At the revPBE level, TiNiSi (F-43m) shows a calculated smallest direct gap of 1.334 eV.
At the DFT-LDA level, GeSSe (P3m1) shows a formation energy of -0.23 eV per atom.
In experiments on TaNO (C2/m), the band gap is 2.03 eV (powder, optical). At the HSE06@PBE level, TaNO (C2/m) shows a calculated band gap of 3.57 eV.
Experimentally, RuSn2 (I4/mcm) at ambient pressure has a volume of 19.37 Å³/atom (diffraction). At the PET-MAD-S 1.6 (machine-learned potential) level, RuSn2 (I4/mcm) (at 20 GPa) shows a volume of 17.2 Å³ per atom.